HSE06 run on MgRuIn (Amm2) finished: volume per atom = 16.9 A^3/atom
r²SCAN+rVV10 run on Sr6IrO (P-31m, #162) finished: volume per atom = 39.5 A^3/atom
MACE-MPA-0 (machine-learned potential) run on Cs2TaOI5 (I4mm, #107) finished: volume per atom = 49.1 A^3/atom
PBEsol run on PbSn2Se3 (Immm), +0.75% biaxial strain in the (001) plane finished: volume per atom = 27.2 A^3/atom
PET-OMat-S (machine-learned potential) run on chalcopyrite cadmium germanium diarsenide, +0.75% equibiaxial strain in (110) finished: volume per atom = 26.7 A^3/atom
r²SCAN+rVV10 run on C4H4N6S2 (C2/c, #15), 4 GPa finished: volume per atom = 9.6 A^3/atom; vs measured: C4H4N6S2 (C2/c) at ambient pressure: volume 11.82 Å³/atom (293 K, diffraction)
r2SCAN run on CsIBr6 (C2/m, #12) finished: volume per atom = 41.1 A^3/atom
PET-MAD-S 1.6 (machine-learned potential) run on WAl2 (P6422, #181), 2 GPa finished: volume per atom = 14.9 A^3/atom
SevenNet-0+D3(BJ) (machine-learned potential) run on W2S3Se (Cm, #8), +2.4% equibiaxial strain in (100) finished: volume per atom = 18.7 A^3/atom
PBEsol run on CdZrO3 (Pnma) finished: volume per atom = 12.5 A^3/atom
HSE06 run on AlB6As7 (R3, #146) finished: volume per atom = 14.7 A^3/atom
r2SCAN run on PtCu3 (Pmm2, #25) finished: volume per atom = 12.7 A^3/atom
PET-MAD-S 1.6+D3(BJ) (machine-learned potential) run on C6H8N2 (P21/c, #14), 6 GPa finished: volume per atom = 6.8 A^3/atom; vs measured: C6H8N2 (P21/c) at ambient pressure: volume 9.22 Å³/atom (183 K, diffraction)
MACE-MPA-0 (machine-learned potential) run on MnCo2Tl3 (P4/mmm) finished: volume per atom = 17.7 A^3/atom
r²SCAN+D3(BJ) run on C18H12P4 (P-1, #2) finished: volume per atom = 12.5 A^3/atom
r2SCAN run on SrPdSi2 (Cmcm, #63) finished: volume per atom = 20.1 A^3/atom
r2SCAN run on Y3Cu4Ge4 (Immm) finished: volume per atom = 17.5 A^3/atom
PBEsol run on PuCoC2 (Amm2, #38) finished: volume per atom = 11.7 A^3/atom
PBEsol+D3(BJ) run on Na2SrSe2 (P-3m1, #164), +1% equibiaxial strain in (11-20) finished: volume per atom = 26.2 A^3/atom
r²SCAN+rVV10 run on C10H10FeN4O10 (P-1), at 3 GPa finished: volume per atom = 8.5 A^3/atom; vs measured: C10H10FeN4O10 (P-1) at ambient pressure: volume 10.39 Å³/atom (298 K, diffraction)
r2SCAN run on V2CoGa (Immm, #71) finished: volume per atom = 12.3 A^3/atom
PET-OMat-S (machine-learned potential) run on U2CoPtPb (Pmc21, #26) finished: volume per atom = 20.8 A^3/atom
PBEsol run on Tl3AsS3 (R3m), -0.8% biaxial strain in the (0001) plane finished: volume per atom = 25.5 A^3/atom; vs measured: unstrained Tl3AsS3 (R3m): volume 26.41 Å³/atom (diffraction)
PET-OMat-S (machine-learned potential) run on Ag4WO5 (I4/m, #87) finished: volume per atom = 14.8 A^3/atom
PBEsol run on Cd6S2Se3Te (Cm, #8), -0.8% equibiaxial strain in (001) finished: volume per atom = 27.8 A^3/atom
PBEsol run on CoPd3 (P4/nmm, #129) finished: volume per atom = 13.6 A^3/atom
r2SCAN run on Ag2InGaSeTe3 (Cm, #8), Cm chemical order, 67% hetero-pairs finished: volume per atom = 30.7 A^3/atom
r2SCAN run on AgAl2AsSe2 (I-4m2, #119) finished: volume per atom = 24.1 A^3/atom
r2SCAN run on InAl3BP5 (R3m) finished: volume per atom = 19.8 A^3/atom
r2SCAN run on Co7MnNi2 (P3m1, #156) finished: volume per atom = 11.0 A^3/atom
r²SCAN+SOC run on La2Pd4Sn3Si (P-4m2, #115) finished: volume per atom = 21.7 A^3/atom
r2SCAN run on Sc3Ni2Si4 (C2/m) finished: volume per atom = 15.5 A^3/atom